First-principles data

B2 ScRu, under 2 GPa pressure by GGA-PBEsol => V/N 16 Å³/atom [lab value: ScRu (Pm-3m) at ambient pressure: volume = 16.43 Å³/atom (diffraction)]
Ni8SiGe7 [Pm], +2.4% biaxial strain in the (001) plane by SevenNet-0 (machine-learned potential) => strain energy E_s 5.689 meV atom⁻¹, ⟨σ_∥⟩ (tension positive) 2.882 GPa
Li1 P1 Se2 [C2/m] by r²SCAN => E_f -0.6 eV atom⁻¹
Cd2 Cu1 O4 Sn1 [P4mm] by PBE+D3 => V/N 15 Å³/atom
cubic SnO2 [Pa-3] by rigid-ion Morse (force field) => Voigt–Reuss–Hill shear modulus 129.2 GPa, E_Hill 326.4 GPa, E − E_rutile 131.0 meV atom⁻¹, VRH Poisson's ratio 0.263, speed of sound (longitudinal, polycrystalline) 7.319 km s⁻¹, transverse elastic wave velocity in the polycrystal 4.148 km s⁻¹ [lab value: SnO2 (P42/mnm): Young's modulus = 263 GPa (298 K), Poisson's ratio = 0.29 (single crystal, Voigt-Reuss-Hill average of ultrasonic elastic constants); SnO2 (rutile, P42/mnm): shear modulus = 101.8 GPa, longitudinal speed of sound = 6.91 km/s (polycrystal), transverse speed of sound = 3.84 km/s]
Cr1 F6 Li1 Pd1 [P-31c] by PBE+U => V/N 12 Å³/atom
FeNiAgPb [P4mm] by PET-OMat-S (machine-learned potential) => C44 9.12 GPa, VRH Poisson's ratio 0.451
Mg1 Ni1 Zn1 [Imma], -0.75% axial strain in the [100] direction by GGA-PBEsol => a 4.876 Å, lattice constant b 5.070 Å, c-axis length 6.792 Å, volumetric mass density 5.870 g cm⁻³, mean NN distance 2.559 Å, minimum distance from Zn to its nearest neighbors 2.438 Å
Cd1 Hg1 Mg1 Se3 [P3m1], biaxially strained by +1.6% in the (11-20) plane by MACE-MPA-0 (machine-learned potential) => V/N 30 Å³/atom
Co1 Fe3 Ni5 Pt3 [Pmm2], under biaxial strain of +3% in the (001) plane, other dimensions fixed by GGA-PBEsol => magnetization M 1.2 μB per atom
ordered In0.75Ga0.25P [Pmmm], under 4.5 GPa pressure by GGA-PBEsol => maximum first-shell bond length around phosphorus 2.643 Å, relative change in volume ΔV/V_0 -6.716 %
NaLaHf2O6 [P4/mmm] by LDA (VWN) => calculated smallest valence-to-conduction band gap at the same k-point 3.516 eV